Calculated properties

DFT (PBEsol) run on SnFeGe (Ima2), ferromagnetic (100) sheets with alternating magnetization finished: volume = 15.7 Å³/atom
MACE-MPA-0 (machine-learned potential) run on In2SiGeO7 (Cm), -0.8% uniaxial strain along [001] finished: volume = 12.9 Å³/atom
GFN1-xTB (tight binding) run on Ga2AlPAs2 (Imm2) finished: volume = 22.7 Å³/atom
r2SCAN meta-GGA run on CaFeSi₂O₆ hedenbergite, -0.75% [001] uniaxial strain finished: volume = 11.2 Å³/atom [measured: unstrained CaFeSi2O6 (C2/c): volume = 11.25 Å³/atom (diffraction)]